Q: What does HSE give for Rb2PtC2 (P-3m1)?
A: The calculated smallest direct gap is 1.82 eV, the theoretical density is 4.86 g/cc and the ΔE vs. competing phases is -16 meV per atom.

Task: estimate the HSE result for Te-I.
Answer: calculated smallest direct gap 0.63 eV and calculated Eg^SOC 0.38 eV
Experiment gives it a band gap of 0.34 eV (at 10 K, by optical absorption, on a single crystal) and a band gap of 0.33 eV.

Q: What does HSE give for Na2MgSiO4 (Pc)?
A: The calculated smallest direct gap is 5.77 eV.

Task: estimate the HSE result for CdSnAsP (I2_12_12_1).
Answer: calculated smallest direct gap 0.75 eV and calculated Eg^SOC 0.69 eV

Task: estimate the HSE result for Na2ZnSiO4 (Pc).
Answer: calculated smallest direct gap 5.30 eV

Task: estimate the r²SCANh result for Hf2TiO6 (P4_2/mnm).
Answer: calculated smallest direct gap 4.05 eV, calculated Eg^SOC 4.01 eV, theoretical density 7.87 g/cc and ΔE vs. competing phases 51 meV per atom

Task: estimate the HSE result for Na2NpSe3 (C2/m).
Answer: calculated smallest direct gap 2.27 eV

Q: What does HSE give for MgMnTe2 (I-42d)?
A: The calculated smallest direct gap is 3.31 eV.

Task: estimate the HSE result for CuCd2GaTe4 (I-42m).
Answer: calculated smallest direct gap 1.34 eV

Task: estimate the HSE result for In2TeO6 (P4_2/mnm).
Answer: calculated smallest direct gap 2.45 eV

Task: estimate the HSE result for ordered Mg0.5Zn0.5Se (P-4m2).
Answer: calculated smallest direct gap 2.94 eV and calculated Eg^SOC 2.80 eV

Task: estimate the HSE result for NaSrZrSbO6 (F-43m).
Answer: calculated smallest direct gap 5.51 eV

Q: What does r²SCANh give for HgGaAlSe4 (I-4)?
A: The calculated smallest direct gap is 2.11 eV, the calculated Eg^SOC is 1.98 eV, the theoretical density is 5.60 g/cc and the ΔE vs. competing phases is 1 meV per atom.

Q: What does r²SCAN give for Mg2Si5N8 (Cc)?
A: The calculated smallest direct gap is 3.94 eV.

Task: estimate the HSE result for Na2Se2O7 (P-1).
Answer: calculated smallest direct gap 5.27 eV

Q: What does HSE give for FePS (P2_1/c)?
A: The calculated smallest direct gap is 1.58 eV.